Calculated properties

r²SCAN run on Hg5S2Te3 (I-4m2, #119), strained +2.25% in shear between [001] and [110] finished: calculated band gap = 0.00 eV
HSE12 run on MgCdY6Si4 (P4/mmm, #123), using the MgCdY6Al4 cell parameters finished: calculated band gap = 0.00 eV
MACE-MPA-0 (machine-learned potential) run on K2Mg2SbBi (P4mm, #99) finished: volume = 33.7 Å³ per atom
r²SCAN run on Ni2Cu7 (Immm, #71) finished: elastic Debye temperature = 391.8 K
WC run on NiIn5 (I4/mcm, #140) finished: formation energy = -0.01 eV per atom
rev-vdW-DF2 run on Ta2WTiSe8 (P-6m2, #187) finished: formation energy = -0.79 eV per atom
GGA-PBEsol run on MgZn2Se3 (I-4m2) finished: density = 4.589 g/cm³, mean distance to the nearest neighbour = 2.470 Å, lattice constant a = 4.049 Å, lattice constant c = 17.30 Å, mean distance from the Se site to its 4 nearest neighbours = 2.486 Å
GGA-PBEsol run on Ti4CoZn3 (P4/mmm, #123) finished: elastic constant C33 = 148.2 GPa, elastic constant C44 = 31.61 GPa, Poisson's ratio (Hill average) = 0.391, longitudinal speed of sound in a polycrystal = 5.323 km/s, transverse speed of sound in a polycrystal = 2.255 km/s, elastic Debye temperature = 312.6 K
PET-OMat-S (machine-learned potential) run on Pt3PdGe4 (Pm, #6) (remark: without LO-TO splitting) finished: highest zone-center phonon = 237 cm⁻¹
HSE run on sodium tantalum oxide (Pnma, #62), at 3 GPa finished: lattice constant a = 5.114 Å, lattice constant b = 10.39 Å, lattice constant c = 4.693 Å, density = 6.712 g/cm³, mean distance to the nearest neighbour = 1.988 Å, mean distance from the Na site to its 4 nearest neighbours = 2.202 Å; vs experimental value: NaTaO3 (Pnma) at ambient pressure: density 7.127 g/cm³ (single crystal); NaTaO3 (perovskite, slightly distorted cubic, Pnma): a = 3.88 Å (298 K, pseudocubic cell, on the paper's own axes)
r²SCAN run on Y2Si2O7 (P21/m), -1% biaxial strain in the (001) plane finished: lattice constant a = 4.991 Å, lattice constant b = 7.993 Å, lattice constant c = 7.402 Å, density = 4.116 g/cm³, mean distance to the nearest neighbour = 1.724 Å, shortest distance from O to its first shell of neighbours = 1.603 Å; vs experimental value: Y2Si2O7 (P21/m): a = 5.036, b = 8.065, c = 7.327 Å (single crystal, single-crystal X-ray diffraction, on the paper's own axes); unstrained Y2Si2O7 (keiviite, monoclinic, thortveitite group, C2/m): density 4.05 g/cm³
GGA-PBEsol run on Mg2ZnS2Se (I4mm, #107) finished: formation energy = -1.08 eV per atom